Computed values

- α-elemental bismuth: DFT-PBE unit cell dimension a 4.583 angstrom, lattice constant c 12.10 angstrom, theoretical density 9.462 g/cm³, nearest-neighbor distance averaged over all atoms 3.106 angstrom, shortest interatomic distance d_min 3.106 angstrom; vs observed: a = 4.56, c = 11.87 Å (single crystal), density = 9.8 g/cm³ (rhombohedral, 298 K)
- LuTe2 [P4/nmm], neutral Lu interstitial, 24-atom cell, Te-rich: DFT-PBEsol ΔEf 5.29 eV
- Zr2CSn MAX phase: DFT-PBE unit cell dimension a 3.377 angstrom, lattice constant c 14.70 angstrom; vs observed: a = 3.358 Å (powder)
- Al6SbP2As3 [Cm, No. 8]: GFN1-xTB (tight binding) bulk modulus 70 GPa
- hcp Ru [P63/mmc], (0001) surface, 17.2 Å film: DFT-PBEsol work function 5.19 eV; vs observed: work function = 5.4 eV (hcp, single crystal, (0001) face)
- vanadium palladium nickel germanide (VPd3Ni2Ge3) [Amm2, No. 38]: DFT-PBEsol magnetic moment 0.15 μB/atom
- ordered Sn0.25Ge0.75Se0.875S0.125 [Cm, No. 8]: DFT (LDA) theoretical bandgap energy 0.57 eV
- Zr2CN [P4/mmm, No. 123], Hf dopant on a Zr site (next to 6 C), Hf doping level: 8.33%: DFT-PBE mean density of states in a window of roughly ±0.4 eV centred on EF 0.252 states/eV per atom
- Hg2PBr [R3m, No. 160]: PW91 (remark: doubtful: it includes the strain energy of another functional's geometry) E_f -0.13 eV/atom
- Li-Pd-Sn compound LiPd2Sn [Fm-3m, No. 225], Pt dopant on a Pd site, 1 out of 16: MACE-MPA-0 (machine-learned potential) ΔE_sub 0.02 eV
- zirconium tin oxide (Zr3SnO8) [I-42m, No. 121]: PBE0 (remark: doubtful: it includes the strain energy of another functional's geometry) E_mix (ref. ZrO2 and SnO2, both P42/nmc) -12.23 meV atom⁻¹
- Pt4GeSi [C2/m], (100) surface, 13.3 Å film: DFT (LDA) work function 5.30 eV
- MgZn3S2Se2 [P3m1], (11-20) surface, 9.8 Å film: TPSS (remark: doubtful: it includes the strain energy of another functional's geometry) E_surf 0.28 J/m^2
- 2H-gallium(III) antimonide, (10-10) surface plane, 7.5 Å thick film: DFT-PBEsol E_surf 0.47 J/m^2
- platinum nickel germanide (PtNiGe2) [Pmc2_1, No. 26], (010) surface plane, 11.9 Å thick film: DFT-PBE (remark: doubtful: it includes the strain energy of another functional's geometry) E_surf 1.57 J/m^2
- Rb-Ga compound RbGa3 [F222, No. 22], Sn dopant on a Ga site (4-fold site), 1 out of 18: DFT-PBE ΔE_sub 0.32 eV